PBEsol run on Al2Ga2P2AsSb(010) surface (Cm), thickness t = 4.0 Å finished: calculated smallest direct gap = 1.805 eV
r2SCAN run on Cs3RbGa4S8 (C2) finished: ΔEf = -1.24 eV per atom
PBE run on Hf5CN4(001) surface (I4/m), thickness t = 9.1 Å finished: surface energy σ = 1.54 J m-2
SCAN run on 24H-cadmium(II) iodide, 2D sheet, layer count 3 finished: ionization energy = 6.59 eV
SevenNet-0 (machine-learned potential) run on ordered Si0.5Ge0.5(11-20) surface (P3m1), H-capped slab of thickness 4.0 Å finished: surface formation energy with respect to the bulk and H2 molecules = 0.075 J m-2
HSE06@PBE run on Y2SeTe2 (Amm2) finished: calculated bandgap = 1.30 eV
r2SCAN run on rock-salt CaTe (Fm-3m), (001) surface, 12.6 Å film finished: calculated bandgap = 2.06 eV [expt.: bulk CaTe (Fm-3m): optical gap 4.1 eV]
PBE run on orthorhombic tridymite (SiO2) (C2221), (110) surface, 4.4 Å film finished: surface energy σ = 0.55 J m-2 [expt.: SiO2 (amorphous): mean surface energy 0.259 J/m² (296 K, surface enthalpy, dried precipitated silica gel, heat of solution calorimetry)]
PBEsol run on Na2BaNBr (P4/mmm), substitutional Cd impurity at the Na site, with 6.25% cadmium finished: unit-cell parameter a = 4.747 angstrom, c lattice constant = 5.484 angstrom, mean distance between the dopant and its 2 nearest neighbours = 2.079 angstrom, ΔV_atom/V_atom = 0.168 %
MACE-MPA-0 (machine-learned potential) run on Li4SiGeO6 (Cm), (010) surface, 14.2 Å film finished: surface energy σ = 0.61 J m-2
PBE run on Cu2Al3(0001) surface (P-3m1), thickness t = 10.1 Å finished: vacuum work function = 4.25 eV
PBE+D3(BJ) run on tetragonal germanium oxide finished: calculated smallest direct gap = 1.207 eV [expt.: band gap 4.68 eV (rutile)]